Simulation summary

At the DFT-HSE06 level, the (010) surface of monoclinic SnCdAsSb (space group Cc, #9) (13.4 Å film) shows a theoretical E_gap of 0.95 eV.
According to r2SCAN+SOC, the (11-20) surface of trigonal AlCuPt (space group P-3m1, #164) (6.4 Å film) (remark: doubtful) has a density of states N(E) averaged over approximately EF ± 0.2 eV of 0.409 states/eV per atom.
According to DFT-HSE06, the (11-20) surface of rhombohedral InKH (space group R-3m, #166) (5.1 Å film) has an ionization energy of 2.73 eV.
According to DFT (LDA), orthorhombic Au6Rh2Ti (space group Immm, #71) (remark: doubtful: it includes the strain energy of another functional's geometry) has an energy relative to the composition-weighted average of TiRh8 and TiAu8 in their I4/mmm forms of 31.49 meV per atom.
According to DFT-PBEsol, a Pd dopant on an Ir site (site 1 of 2) in orthorhombic RhIr4Y2B4 (space group Fmmm, #69) (1 in 12) has a density of states N(E) averaged over approximately EF ± 0.4 eV of 0.317 states/eV per atom.
At the DFT-r2SCAN level, monoclinic hafnium titanate (HfTiO4) (space group P2/c, #13) (remark: doubtful: the cells may differ in a second way, such as a distortion that only some of them made, so their differences needn't come from the stated change) shows an average distance d_avg from Hf to the 8 nearest atoms of 2.323 Å.
At the DFT-HSE06 level, the (010) surface of monoclinic BiScCa2O6 (space group P21/c, #14) (11.5 Å film) shows an electron affinity χ of 4.15 eV.
According to DFT-HSE06, the (110) surface of Ti2MoAu (space group Fm-3m) (11.1 Å film) (remark: doubtful: it includes the strain energy of another functional's geometry) has a surface formation energy of 2.14 J/m2.
According to BLYP, the (110) surface of cubic AlNiRuNb (space group F-43m, #216) (6.4 Å film) (remark: doubtful: it includes the strain energy of another functional's geometry) has a surface formation energy of 1.38 J/m2.
According to N12, rhombohedral Ni2Co3 (space group R-3m, #166) has a density of states N(E) averaged over approximately EF ± 0.2 eV of 1.229 states/eV per atom, a spin polarization around the Fermi energy of -76.39 % and a highest spin moment of any atom of 1.602 Bohr magnetons.
At the DFT-HSE06 level, Ag4Cu (space group C2/m) (remark: doubtful: it includes the strain energy of another functional's geometry) shows a heat of formation of 0.04 eV/atom.
According to DFT-HSE06, monoclinic InAgTeSe (space group Pc, #7) has a volume of 31.2 Å^3/atom.
According to DFT (LDA), a neutral Ag monovacancy in orthorhombic Zn3AgRh2 (space group Cmmm, #65) (24-atom cell, from the pure elements) (remark: doubtful: it includes the strain energy of another functional's geometry) has an E_f of 0.88 eV.
According to DFT (LDA), tetragonal In2Sc2La2O (space group I4/mmm, #139) has a density of states N(E) averaged over approximately EF ± 0.4 eV of 0.683 states/eV per atom.
At the SOGGA level, a neutral Ag-on-Zn antisite defect (site 2 of 3) in tetragonal Zn4Ag3MgBa2 (space group P-4m2, #115) (30-atom cell, from the pure elements) (remark: doubtful: it includes the strain energy of another functional's geometry) shows an E_f of 0.01 eV.
According to DFT-HSE06, LaHfNO2 (space group I212121) has a theoretical largest gap near EF of 3.557 eV and a theoretical energy separation between the highest filled and lowest empty states of 3.557 eV. Measurements on LaHfNO2 (Pnma) find a band gap of 3.35 eV.
According to BEEF-vdW, an Y dopant on a Sr site (12-fold site) in monoclinic Sn2Zn2Sr3 (space group C2/m, #12) (1 in 15) (remark: doubtful: it includes the strain energy of another functional's geometry) has a substitution energy of 0.35 eV.
At the DFT-r2SCAN level, an In dopant on a Nb site in orthorhombic Pt2Nb (space group Immm, #71) (1 in 9) shows a density of states N(E) averaged over approximately EF ± 0.4 eV of 0.563 states/eV per atom.
At the HSE12s level, the (010) surface of MgRuIn2 (space group Cmcm) (10.5 Å film) shows a theoretical E_gap of 0.00 eV.
According to DFT-HSE06, the (010) surface of monoclinic Y6N5F (space group C2/m, #12) (5.2 Å film) has a vacuum work function of 2.64 eV.
At the DFT-PBEsol level, As substituting for P in Ni2PO5 (space group Fddd) (1 in 4) shows a density of states N(E) averaged over approximately EF ± 0.4 eV of 0.287 states/eV per atom, a total magnetization of the cell of 0.003 Bohr magnetons and a highest spin moment of any atom of 1.216 Bohr magnetons.
At the DFT (LDA) level, a neutral Ga monovacancy in cubic GaSc3 (space group Pm-3m, #221) (32-atom cell, Sc-rich) (remark: doubtful: it includes the strain energy of another functional's geometry) shows an E_f of 2.37 eV.
According to r2SCAN+rVV10, a Cd dopant on an Al site in CTAS (Ca3Al3Si2TaO14) (1 in 9) (remark: doubtful: the cell isn't fully relaxed) has a theoretical largest gap near EF of 4.587 eV and a theoretical energy separation between the highest filled and lowest empty states of 0.362 eV.
According to DFT-r2SCAN, the (100) surface of monoclinic MoV9 (space group C2/m, #12) (12.2 Å film) has a density of states N(E) averaged over approximately EF ± 0.2 eV of 1.676 states/eV per atom.